[a Pourbaix diagram (r2SCAN, with tabulated energies of ions and oxides)] Pb2Pd21P6 [Fm-3m], pH: 7: thermodynamic driving force for aqueous decomposition at pH 7 and a potential of 0 V = 0.13 eV per atom, dissolved plus gaseous atom fraction on an O- and H-free basis (pH = 7, E = 0 V) = 21 %, PBR based on oxygen-containing solid products (pH 7, 0 V) = 0.0
[a Pourbaix diagram (r2SCAN, with tabulated energies of ions and oxides)] Nb2C (niobium hemicarbide) [P-3m1], pH: 7: thermodynamic driving force for aqueous decomposition at pH 7 and a potential of 0 V = 1.60 eV per atom, dissolved plus gaseous atom fraction on an O- and H-free basis (pH = 7, E = 0 V) = 33 %, PBR based on oxygen-containing solid products (pH 7, 0 V) = 2.0
[a Pourbaix diagram (r2SCAN, with tabulated energies of ions and oxides)] Mg5Pr [P6/mmm], pH: 7: thermodynamic driving force for aqueous decomposition at pH 7 and a potential of 0 V = 4.49 eV per atom, dissolved plus gaseous atom fraction on an O- and H-free basis (pH = 7, E = 0 V) = 100 %, PBR based on oxygen-containing solid products (pH 7, 0 V) = 0.0
[a Pourbaix diagram (r2SCAN, with tabulated energies of ions and oxides)] GaV4C3 [P6_3/mmc], pH: 7: thermodynamic driving force for aqueous decomposition at pH 7 and a potential of 0 V = 0.89 eV per atom, dissolved plus gaseous atom fraction on an O- and H-free basis (pH = 7, E = 0 V) = 38 %, PBR based on oxygen-containing solid products (pH 7, 0 V) = 1.5